First-principles data

Task: estimate the VASP (LDA) result for Hg knocked out of InSb at +1.5% strain.
Answer: displacement threshold 4.37 eV, least electron energy that displaces 307 keV, barrier against return 0.163 eV and pair's relaxation volume -16.1 Å³

Task: estimate the HSE06+D3 result for ThZnAsN (P4/nmm).
Answer: formation energy -1.30 eV per atom

Task: estimate the r2SCAN result for BaMg$_2$Sb$_2$ (Pnma).
Answer: volume 31.8 Å³ per atom
When BaMg2Sb2 (P-3m1) is measured, the volume is 31.92 Å³/atom (diffraction).

Task: estimate the VASP (PBE) result for 0.5 µm of Si, doped to 2e15 cm⁻³.
Answer: breakdown voltage 14.9 V, electrons' ionisation threshold 1.99 eV and electrons' drift velocity at breakdown 1.10 10⁷ cm/s

Task: estimate the r2SCAN+rVV10 result for YbMgNi$_4$ (F$\bar{4}$3m).
Answer: net magnetic moment 0.24 μB per atom

Task: estimate the r2SCAN result for the hydrogen interstitial in SrPd$_5$ (P6/mmm).
Answer: binding energy of one added H atom 0.23 eV, volume that one added H atom takes up 4.2 Å³ and change of the cell's net moment with one H atom added 0.00 μB

Task: estimate the the study of a defect (r2SCAN+rVV10, against HSE06's band edges) result for the hydrogen interstitial in CsErZnSe$_3$ (Cmcm).
Answer: formation energy of interstitial H⁺ at the valence-band top 0.58 eV and defect's formation energy in mid-gap, under the growth that favours it 2.11 eV

Task: estimate the r2SCAN result for the (10$\bar{1}$1) Ba$_2$Rh$_3$Ga surface (R$\bar{3}$m) (alternative termination).
Answer: surface energy 0.71 J/m²